{"compound": "Sr6CdSn(BO3)6", "space_group": "R-3", "method": "HSE", "calculated smallest direct band-gap energy E_g,dir [eV]": 5.70, "calculated SOC-corrected band gap [eV]": 5.58}
{"compound": "Pd3Sn2 (0 1 0)", "space_group": "Ibam", "system": "slab: large", "method": "the study of adsorption in HSE06 (starting from r2SCAN's structures)", "CO adsorption energy (HSE06) [eV]": -0.388}
{"compound": "Zr6Ni2N", "space_group": "C2/m", "method": "GGA-PBEsol", "B_0 [GPa]": 133}
{"compound": "Ti2WO6", "space_group": "P-31m", "method": "r2SCAN+U", "highest magnetic moment on any atom [μ_B]": 0.94, "saturation magnetization [T]": 0.24, "lowest energy among non-FM spin configurations, referenced to FM [meV per magnetic atom]": 2}
{"compound": "Hg8Cd7TiO16", "space_group": "C2/m", "method": "HSE", "atomic volume [Å3/atom]": 16.1}
{"compound": "LiAcN", "space_group": "P4/nmm", "method": "r²SCAN", "calculated band-gap energy [eV]": 0.00}
{"compound": "Ag2CdGeTeS3 (0 1 0)", "space_group": "Cm", "method": "r2SCAN+rVV10", "surface energy per unit area [J/m²]": 0.54}
{"compound": "YPd", "space_group": "Cmcm", "method": "r2SCAN+rVV10", "atomic volume [Å3/atom]": 22.0}
{"compound": "Li3Ni4CrO8", "space_group": "C2/m", "method": "r²SCAN", "E_form [eV atom⁻¹]": -1.68}
{"compound": "Ca4Bi2O9", "space_group": "P-3c1", "method": "r²SCAN", "net spin moment [μB/atom]": 0.00}
{"compound": "CaZn2Ga (0 0 1)", "space_group": "Pnma", "method": "r²SCAN", "surface energy per unit area [J/m²]": 0.84}
{"compound": "UNbC2 (10-14)", "space_group": "R-3m", "method": "r²SCAN", "work function Φ [eV]": 2.85}
{"compound": "LiLa4AuO8", "space_group": "Cmmm", "method": "r²SCAN", "B_0 [GPa]": 124}
{"compound": "L12 MnPt3", "space_group": "Pm-3m", "method": "r²SCAN", "highest magnetic moment on any atom [μ_B]": 4.06, "saturation magnetization [T]": 0.89, "magnitude of the spin polarization at the Fermi level [%]": 22, "lowest energy among non-FM spin configurations, referenced to FM [meV per magnetic atom]": 29, "measured": "ordered moment 3.6 μB (for Mn, 77 K, neutron diffraction with magnetization), saturation magnetisation 0.804 T (Cu3Au (L1_2) type, 80 K)"}
{"compound": "Cu4Al4(SO4)7(SeO4)", "space_group": "Cm", "method": "r2SCANh", "net spin moment [μB/atom]": 0.00}
{"compound": "Li11Sr3", "space_group": "Immm", "method": "r2SCAN+rVV10", "atomic volume [Å3/atom]": 29.1}
{"compound": "ZrTi2N2 (01-18)", "space_group": "R-3m", "method": "r²SCAN", "work function Φ [eV]": 2.89}
{"compound": "Ca2ZnWO6", "space_group": "P21/c", "method": "r2SCAN+U", "E_form [eV atom⁻¹]": -2.70}
{"compound": "Mg2ZnO3", "space_group": "P-3m1", "method": "HSEsol", "calculated smallest direct band-gap energy E_g,dir [eV]": 5.20, "theoretical density [g/cm^3]": 4.86, "signed distance to the hull of all other phases (positive above) [meV/atom]": 34}
{"compound": "RbBa2Sb5", "space_group": "Cmc21", "method": "r2SCAN+rVV10", "G [GPa]": 14, "Young's modulus [GPa]": 35}
{"compound": "Ti2NbC2", "space_group": "C2/c", "method": "r²SCAN", "B_0 [GPa]": 194}
{"compound": "AgZnGaSe3", "space_group": "C2221", "method": "r2SCAN+rVV10", "theoretical density [g/cm^3]": 5.59, "signed distance to the hull of all other phases (positive above) [meV/atom]": 13, "energy of cohesion [eV atom⁻¹]": 3.27}
{"compound": "HgCrTeO6", "space_group": "C2/c", "method": "r2SCAN+rVV10", "highest magnetic moment on any atom [μ_B]": 1.65, "saturation magnetization [T]": 0.00, "lowest energy among non-FM spin configurations, referenced to FM [meV per magnetic atom]": -5}
{"compound": "YRhGe2", "space_group": "Immm", "method": "r²SCAN", "G [GPa]": 55, "Young's modulus [GPa]": 143}
{"compound": "SiAs4Se8", "space_group": "F-43m", "method": "r2SCAN+rVV10", "B_0 [GPa]": 41}
{"compound": "Ti3Fe2Be", "space_group": "P4/mmm", "method": "r²SCAN", "net spin moment [μB/atom]": 0.00}
{"compound": "La2NiSb", "space_group": "Pnma", "method": "r2SCAN+rVV10", "net spin moment [μB/atom]": 0.00}
{"compound": "Fe2Pt3Al", "space_group": "Cmmm", "method": "r²SCAN", "mean E_vac for a set of vacancies [eV]": 0.50}
{"compound": "La3Al5O12", "space_group": "Ia-3d", "method": "r2SCAN+U, at the ground state's structure", "Ce(III) 5d level depth below E_C (est.) [eV]": 0.24}
{"compound": "BiNbO4", "space_group": "Pnna", "method": "r2SCAN for the defects, against the other code's G0W0 band edges", "p-type pinning energy E_pin(p) − E_VBM(G₀W₀) [eV]": 1.59}
{"compound": "Mg3Ni4Si4N3", "space_group": "I4/mmm", "method": "r²SCAN", "theoretical density [g/cm^3]": 4.42, "signed distance to the hull of all other phases (positive above) [meV/atom]": 297, "energy of cohesion [eV atom⁻¹]": 4.63, "electronic density of states at the Fermi level N(E_F) [per eV per atom]": 0.19}
{"compound": "SrTe2", "space_group": "I4/mcm", "method": "r2SCAN+rVV10", "atomic volume [Å3/atom]": 34.5}